Simulation summary

rev-vdW-DF2 gives Ru<sub>2</sub>Cl<sub>3</sub>I<sub>3</sub> (Amm2) a density of states within about 0.2 eV of the Fermi level of 0.703 states/eV per atom.

LDA gives Mn<sub>3</sub>Co<sub>3</sub>Pt<sub>2</sub> (P4mm) (-2% biaxial strain in the (001) plane) (remark: not the ground state) a calculated band gap of 0.00 eV.

CHGNet 0.3.0 (machine-learned potential) gives HfSn<sub>3</sub>O<sub>8</sub> (Cmmm) a volume of 11.2 Å³/atom.

rev-vdW-DF2 predicts that PbCr<sub>2</sub>GeO<sub>6</sub> (P4mm) (on the lattice of PbTi2GeO6) has a mean distance to the nearest neighbour of 1.927 Å and a mean distance from the Cr site to its first shell of neighbours of 1.871 Å.

PBE+D3 predicts that Rb<sub>5</sub>PH<sub>2</sub> (P4/mmm) has an electron effective mass of 0.42 m_e.

HSE06@PBE predicts that AlBNP (P3m1) (+1% biaxial strain in the (0001) plane) has a calculated smallest direct gap of 2.080 eV.

GW (G0W0 from PBE) predicts that HfZr<sub>3</sub>O<sub>8</sub> (P-4m2) has a calculated band gap of 5.69 eV.

r²SCAN+D3(BJ) predicts that ordered InTe0.25Se0.25S0.5 (P3m1) has an electron effective mass of 0.11 m_e.

SevenNet-0 (machine-learned potential) gives CdHfSi<sub>2</sub>O<sub>7</sub> (C2) a lowest optical phonon at the zone centre (negative if imaginary) of 20.36 cm⁻¹.

PBEsol gives PtNiSi<sub>4</sub> (R-3m) a formation energy of -0.45 eV/atom.

PBEsol predicts that PtNi<sub>3</sub> (Pmmm) has a calculated band gap of 0.00 eV.

PBE+U predicts that YMnTeO<sub>6</sub> (C2/c) has a formation energy of -2.42 eV/atom.

PBEsol predicts that GaAlBi<sub>2</sub> (R3m) (on the lattice of GaAlSb2) has a bulk modulus of 66 GPa.

PET-OMAD-S (machine-learned potential) gives LiCdC<sub>12</sub> (P6/mmm) an elastic constant C11 of 645.2 GPa, an elastic constant C12 of 132.3 GPa, an elastic constant C13 of -48.57 GPa, an elastic constant C33 of 119.3 GPa and an elastic constant C44 of -9.79 GPa.

SevenNet-0 (machine-learned potential) gives LuAgF<sub>4</sub> (R-3m) a bulk modulus of 71 GPa.

GFN1-xTB (tight binding) gives SnGe (Imm2) (+1.2% uniaxial strain along [010]) a volume of 28.4 Å³/atom.

PBE gives MnFe (P4/mmm) (+0.8% uniaxial strain along [001]) (remark: doubtful) a density of states within about 0.2 eV of the Fermi level of 1.558 states/eV per atom, a mean Fermi velocity of 3.127 10⁵ m/s, an energy relative to the unstrained cell of 0.532 meV/atom and a uniaxial stress, positive in tension of 2.238 GPa.

SevenNet-0 (machine-learned potential) predicts that Ga<sub>4</sub>PAsSb<sub>2</sub> (Cm) (+0.8% biaxial strain in the (001) plane) has an energy relative to the unstrained cell of 0.709 meV/atom and a mean in-plane stress, positive in tension of 0.541 GPa.

PBEsol predicts that B2 MgGd (Pm-3m) has a magnetic moment of 3.81 μB/atom. In the lab, it shows a net moment of 2.5 μB/atom (roughly, the net moment of a canted state, at a low temperature, by magnetisation measurements).

HSE06 predicts that a free-standing 2D crystal of GeSb<sub>2</sub>SeTe<sub>3</sub> (+1.2% biaxial strain in its plane) (remark: doubtful: the step to a band edge, which was taken from another method's bands, may not hold here) has an ionization potential of 5.28 eV.

PBEsol predicts that delafossite copper indium oxide (R-3m) has a volume of 13.7 Å³/atom. Experiment gives it a volume of 13.60 Å³/atom (diffraction).

PBEsol predicts that GeSn<sub>3</sub>Si<sub>2</sub>N<sub>8</sub> (C2) (+1.5% biaxial strain in the (001) plane, other dimensions held) has an electron effective mass of 0.19 m_e.

SevenNet-l3i5+D3(BJ) (machine-learned potential) gives Na<sub>2</sub>SbNbO<sub>6</sub> (R-3) (remark: without LO-TO splitting) a highest zone-center phonon of 858 cm-1.

revPBE predicts that a free-standing 2D crystal of HfTiS<sub>2</sub>Se<sub>2</sub> has a calculated band gap of 0.00 eV.